Simulation summary

| crystal | space group | system | experimental value | method | remark | result |
|---|---|---|---|---|---|---|
| TiTaCN | R3m | P = 4 GPa | - | r2SCAN | - | average volume per atom 10.3 Å³ per atom |
| KBaHfNbO6 | F-43m | - | - | MACE-MPA-0 (machine-learned potential) | - | average volume per atom 14.1 Å³ per atom |
| vacancy-ordered double perovskite Cs2SnI6 | - | +1% [001] uniaxial strain | - | HSE06 | - | calculated E_gap 0.97 eV |
| HgInGaTe4 | I-4 | biaxially strained by +0.75% in the (001) plane | - | LDA | - | directional harmonic mean hole mass ⟨1/m_h*⟩⁻¹ 0.134 m₀ |
| MgHg3Te4 | Cm | - | - | PBEsol | - | ΔH_f -0.28 eV atom⁻¹ |
| Ca2BiTaO6 | Pmm2 | - | - | r2SCAN | doubtful | directional harmonic mean hole mass ⟨1/m_h*⟩⁻¹ 1.198 m₀ |
| Pt2SSe3 | P-1 | - | - | SevenNet-0 (machine-learned potential) | doubtful: it includes the strain energy of another functional's geometry | relative energy vs. Pm ordering -1.238 meV atom⁻¹ |
| ZnCd5Te6 | P31m | - | - | HSE06@PBE | - | calculated minimum vertical band gap 1.459 eV |
| ZnSn2O3 | - | 2D sheet | - | LDA | - | directional harmonic mean hole mass ⟨1/m_h*⟩⁻¹ 3.889 m₀ |
| Ni | - | initially FCC | volume = 10.94 Å³/atom (293 K, diffraction) | ADP (force field) | - | average volume per atom 10.9 Å³ per atom |
| PdSeS | Pca21 | +3% uniaxial strain along [010], other dimensions held | - | rev-vdW-DF2 | - | average nearest-neighbor distance 2.304 angstrom; minimum first-shell coordination distance d_min of Pd 2.355 angstrom; d_max from Pd to its first coordination shell 2.477 angstrom |
| delta-MoN | P63mc | -4.5% axial strain along [0001] at fixed cross-section | - | PBEsol | - | strain energy per atom 52.93 meV atom⁻¹; stress along the uniaxial loading direction (positive for tension) -39.23 GPa |
| PdCo3GeSi3 | R3 | biaxially strained by +1% in the (0001) plane | - | PBE | - | average DOS within approximately ±0.2 eV of the Fermi level 0.443 states/eV per atom; strain energy per atom 2.120 meV atom⁻¹; ⟨σ_∥⟩ (tension positive) 2.770 GPa |
| K5CuSb2 | R-3m | - | - | PBEsol0 | - | calculated E_gap 2.14 eV |
| Sb4Ga4P5As3 | Cm | - | - | PBE | - | average DOS within approximately ±0.4 eV of the Fermi level 0.184 states/eV per atom |
| Ca2OCl2 | Cmmm | - | - | HSE06@PBE | - | calculated E_gap 5.55 eV |
| InGaAlN3 | I4mm | - | - | PBE | - | average volume per atom 11.2 Å³ per atom |
| W3MoS4Se4 | Cm | - | - | HSE06@PBE | - | calculated minimum vertical band gap 1.793 eV |
| SrRu2NbO6 | Fm-3m | - | - | SevenNet-0 (machine-learned potential) | - | K_0 192 GPa |
| NiSb2O6 | P-31m | lattice fixed to that of NiAs2O6 | - | LDA | - | magnetic moment per atom 0.22 μB/atom |
| In2Al4N5Sb | P3m1 | biaxially strained by -1% in the (0001) plane | - | rev-vdW-DF2 | - | unit-cell parameter a 3.174 angstrom; unit-cell parameter c 19.74 angstrom; ρ 5.105 g/cc; average nearest-neighbor distance 2.024 angstrom; minimum first-shell coordination distance d_min of Sb 2.759 angstrom; d_max from Sb to its first coordination shell 2.759 angstrom |
| ScAlO3 | R3c | - | ScAlO3 (orthorhombic perovskite, Pnma): bulk modulus = 218 GPa (298 K) | LDA | - | K_0 196 GPa |
| trigonal Te | P3121 | P = 1.5 GPa | Te (P3221) at ambient pressure: highest zone-centre phonon = 141 cm⁻¹ (Raman at room temperature) | PBE+D3 | without LO-TO splitting | ω_max(Γ) 127 cm^-1 |
| CdZn3S4 | P3m1 | +2.4% axial strain along [1-100] at fixed cross-section | Cd0.25Zn0.75S (alloy, P63mc): band gap = 3.2 eV (film, optical absorption) | r2SCAN | - | calculated E_gap 2.00 eV |
| CuS | P42/mmc | -1.5% [110] uniaxial strain | unstrained CuS (P63/mmc): volume = 16.97 Å³/atom (diffraction) | PBE+D4 | - | average volume per atom 17.8 Å³ per atom |
| Hf2N2IBr | - | sheet | - | r2SCAN+rVV10 | doubtful | CBM depth below vacuum 4.33 eV |
| IrNi7Ge2Si6 | Pm | biaxially strained by +2% in the (001) plane | - | MACE-MPA-0 (machine-learned potential) | - | average volume per atom 13.0 Å³ per atom |
| Mo4HgPb | C2/m | P = 3 GPa | - | PBEsol | - | D(E_F) 0.682 states/eV per atom |
| cubic Ca2Sn | Fm-3m | - | - | LDA | - | average volume per atom 33.8 Å³ per atom |
| NaBiSeTe | R3m | - | - | PBE | - | calculated E_gap 1.20 eV |
| RuCu | Pm-3m | - | - | PBEsol | - | ΔH_f 0.46 eV atom⁻¹ |
| MgLu2Al | Fm-3m | - | - | vdW-DF-cx | - | average volume per atom 22.5 Å³ per atom |